Calculated properties

According to r²SCAN, RuNbSi2 [#62] has an atomic volume of 14.3 Å3/atom.
At the r2SCAN+rVV10 level, Mo6Cs2Se3S3 [#174] shows an atomic volume of 24.4 Å3/atom.
At the r²SCAN level, Mo3NTe3 [#148] shows an atomic volume of 27.2 Å3/atom.
At the r2SCAN+rVV10 level, Al3GaLi2O4N2 [#26] shows an atomic volume of 10.2 Å3/atom.
At the r2SCAN+rVV10 level, W5N6 [#193] shows an atomic volume of 10.4 Å3/atom.
At the r2SCAN+rVV10 level, AcO [P-3m1] shows an atomic volume of 23.1 Å3/atom.
According to r²SCAN, Fe10KGe4As [#83] has an atomic volume of 15.2 Å3/atom.
According to r²SCAN, Zn7Cd4Mg4GeSe16 [#82] has an atomic volume of 25.6 Å3/atom.
According to r²SCAN, AuPd3S4 [#84] has an atomic volume of 17.9 Å3/atom.
At the r2SCAN+rVV10 level, antifluorite Li2Te [Fm-3m] shows an atomic volume of 22.7 Å3/atom. In the lab, it shows a volume of 22.93 Å³/atom (diffraction).
According to r2SCAN+U+rVV10, Ni(NO3)2 [P21/c] has an atomic volume of 10.2 Å3/atom. In the lab, Ni(NO3)2 (Pa-3) shows a volume of 10.85 Å³/atom (diffraction).
At the r2SCAN+rVV10 level, V7Li2Si4S16 [#1] shows an atomic volume of 18.1 Å3/atom.